Computed values

(100) RuRhNi2 surface in I-4m2, #119, 7.2 Å thick layer; mTASK; calculated band gap: 0.0 eV
Ta2WS5Se in Cm, #8; HSE06+D3(BJ); calculated band gap: 0.0 eV
LiCd2ScTe4 in Fmm2, #42; HSE06; calculated band gap: 2.5 eV
Pt2AgZn2 in P4/mbm, #127; HSE06; calculated band gap: 0.0 eV
CaMgGe in P4/nmm; r²SCAN+rVV10; calculated band gap: 0.3 eV
Mg2Zr2Zn, (001) film, about 10 Å thick (on the ordered crystal's own axes), with In for the outermost Mg; HSE06; calculated band gap: 0.0 eV
Sc3IrO in R-3c, #167; HSE06; calculated band gap: 0.0 eV
ZrCuSn in P63mc, #186; r2SCAN; calculated band gap: 0.0 eV
(010) RbH2OF surface in Pnma, #62, 6.2 Å thick layer; HISS; calculated band gap: 7.7 eV
NbRu2NiAl2 in Amm2, #38; HSE06; calculated band gap: 0.0 eV
(010) Pd5NiGeSi2 surface in Amm2, #38, 5.6 Å thick layer; HSE06; calculated band gap: 0.0 eV
MgSiPAs in Cc; HISS; calculated band gap: 2.1 eV
(11-20) SrTe surface in P63/mmc, #194, 11.5 Å thick layer; vdW-DF2; calculated band gap: 1.8 eV [experiment: bulk SrTe (Fm-3m): smallest direct gap 3.6 eV (optical spectroscopy)]
In4Al2P3SbAs2 in R3, #146; PBE0; calculated band gap: 1.6 eV
(100) La2OSe2 surface in Cmc21, #36, 6.2 Å thick layer; HSE06; calculated band gap: 2.5 eV
(100) CsAlH2 surface in Cmcm, #63, 5.9 Å thick layer; r2SCAN; calculated band gap: 0.9 eV
NaLiS2 in I-4m2, #119; HSE06; calculated band gap: 2.5 eV
(11-20) NaLiZnTe2 surface in P3m1, #156, 11.0 Å thick layer; PBEsol; calculated band gap: 1.7 eV
Hf3AlP in Cmcm, #63; r²SCAN+SOC; calculated band gap: 0.0 eV
(101) Y3Ag2In surface in P4/mmm, #123, 6.8 Å thick layer; HSE06; calculated band gap: 0.0 eV
(110) AuBi surface in Fm-3m, #225, 18.6 Å thick layer; PBEsol; calculated band gap: 0.0 eV
(11-20) Ga5N2As2Sb surface in R3m, #160, 7.4 Å thick layer; r2SCAN; calculated band gap: 1.3 eV
Al3B2N4P in Imm2; HSE06; calculated band gap: 0.0 eV
(110) Ti4Ru5Ge surface in P4/mmm, #123, 8.6 Å thick layer; HISS; calculated band gap: 0.0 eV